Formula & Space group & Method & Remark & Result & measured \\
\hline
Cu2CdSiS4 & Pmn2_1, #31 & PBE & - & length of lattice vector a 7.668 angstrom; cell length b 6.509 angstrom; length of lattice vector c 6.290 angstrom & a = 7.609, b = 6.481, c = 6.249 Å (single crystal, 296 K, single-crystal XRD, on the paper's own axes) \\
Cr23C6 & Fm-3m, #225 & vdW-DF2 & - & length of lattice vector a 10.730 angstrom & a = 10.659 Å (complex fcc) \\
V2GeC & P63/mmc & LDA & - & length of lattice vector a 2.949 angstrom; length of lattice vector c 11.950 angstrom & a = 3.001, c = 12.25 Å (Cr2AlC type) \\
CsSc(SeO3)2 & Pnma, #62 & BLYP & it relaxed far from the starting structure & length of lattice vector a 18.401 angstrom; cell length b 5.739 angstrom; length of lattice vector c 7.367 angstrom & a = 17.48, b = 5.604, c = 6.992 Å (298 K, diffraction, on the paper's own axes) \\
Rb4Ge(P2Se6)2 & Pca2_1, #29 & PBEsol & - & length of lattice vector a 14.419 angstrom; cell length b 7.178 angstrom; length of lattice vector c 24.154 angstrom & a = 14.188, b = 7.357, c = 24.291 Å (293 K, diffraction, on the paper's own axes) \\
L21 Co2TiGa & - & BEEF-vdW & - & length of lattice vector a 5.855 angstrom & a = 5.848 Å (diffraction) \\
CuF & F-43m & LAK & - & length of lattice vector a 4.852 angstrom & - \\
YAg2 & I4/mmm, #139 & r²SCAN+rVV10 & - & length of lattice vector a 3.691 angstrom; length of lattice vector c 9.193 angstrom & a = 3.701, c = 9.201 Å (MoSi2 type) \\
γ-silver tungstate & - & vdW-DF2 & - & length of lattice vector a 9.667 angstrom & a = 9.35 Å (powder) \\
PrRu4P12 & Im-3, #204 & HSEsol & - & length of lattice vector a 7.983 angstrom & a = 8.042 Å (filled skutterudite) \\
AlB2-type manganese diboride & P6/mmm, #191 & AM05 & - & length of lattice vector a 2.985 angstrom; length of lattice vector c 2.864 angstrom & a = 3.006, c = 3.038 Å (powder, 300 K, X-ray diffraction) \\
PbSiO3 (lead metasilicate) & P2/c, #13 & optB86b-vdW & - & length of lattice vector a 11.218 angstrom; cell length b 7.052 angstrom; length of lattice vector c 13.009 angstrom; angle between the a and c axes 119.45 ° & a = 11.195, b = 7.037 Å (single crystal, single-crystal X-ray diffraction, on the paper's own axes) \\
siderite (iron carbonate) & R-3c, #167 & PBE & - & length of lattice vector a 4.715 angstrom; length of lattice vector c 15.469 angstrom & a = 4.686, c = 15.383 Å (diffraction) \\
Ca2CuO3 (dicalcium cuprate) & Immm, #71 & r²SCAN0 & - & length of lattice vector a 3.232 angstrom; cell length b 3.747 angstrom; length of lattice vector c 12.177 angstrom & a = 3.259, b = 3.779, c = 12.239 Å (diffraction, on the paper's own axes) \\
awaruite (FeNi3) & - & revPBE+D3 & - & length of lattice vector a 3.494 angstrom & a = 3.55 Å (cP4) \\
layered perovskite strontium pyroniobate & Cmc2_1, #36 & HSE06 & - & length of lattice vector a 3.941 angstrom; cell length b 27.030 angstrom; length of lattice vector c 5.727 angstrom & a = 3.933, b = 26.726, c = 5.683 Å (on the paper's own axes) \\